[DFT-PBEsol] PdCuNiSn (F4̄3m): volume = 14.2 Å³ per atom
[DFT-r2SCAN] Ta₃VSe₁₀ (Amm2): volume = 32.1 Å³ per atom
[DFT (LDA)] Pt₃NiAl₄ (R3), +0.5% biaxial strain parallel to (0001): volume = 13.7 Å³ per atom
[DFT-r2SCAN] Hf₂V₂Si₃Ge (Pm), +1.6% biaxial strain parallel to (001): volume = 15.6 Å³ per atom
[MACE-MPA-0 (machine-learned potential)] Hf₄Ni₇Ge₆ (Im3̄m), ε_[001] = +1.6%, uniaxial: volume = 14.6 Å³ per atom
[revPBE] WZ indium phosphide: volume = 27.4 Å³ per atom [experiment: InP (F-43m): volume = 25.27 Å³/atom (diffraction)]
[DFT-r2SCAN] LaPd₅ (P6/mmm): volume = 18.5 Å³ per atom [experiment: volume = 17.97 Å³/atom (diffraction)]
[PET-OMAD-S (machine-learned potential)] Cd₂SnGeO₆ (R3), at 12 gigapascals: volume = 10.7 Å³ per atom
[DFT-r2SCAN] TaNbRu₂ (P4mm), +3% biaxial strain parallel to (110): volume = 16.3 Å³ per atom
[DFT (LDA)] fluorite-type AuGa₂: volume = 18.3 Å³ per atom [experiment: volume = 18.57 Å³/atom (diffraction)]
[optB88-vdW] silicon carbide (SiC) (Imm2): volume = 10.9 Å³ per atom [experiment: SiC (51-layer polytype, R3m): volume = 10.34 Å³/atom (diffraction)]
[SevenNet-0 (machine-learned potential)] Ni₂CuSn (F4̄3m), at 1.5 gigapascals: volume = 13.2 Å³ per atom [experiment: Ni2CuSn (Fm-3m) at ambient pressure: volume = 13.05 Å³/atom (diffraction)]
[DFT-PBEsol] Mg₃CdF₈ (Amm2): volume = 12.0 Å³ per atom
[DFT-PBEsol] YZnGaO₄ (R3m): volume = 12.2 Å³ per atom
[PET-OMat-S (machine-learned potential)] Sn₃Ge (P3m1): volume = 33.4 Å³ per atom
[DFT-PBE] KCrS2 (R-3m): volume = 20.6 Å³ per atom [experiment: volume = 19.99 Å³/atom (diffraction)]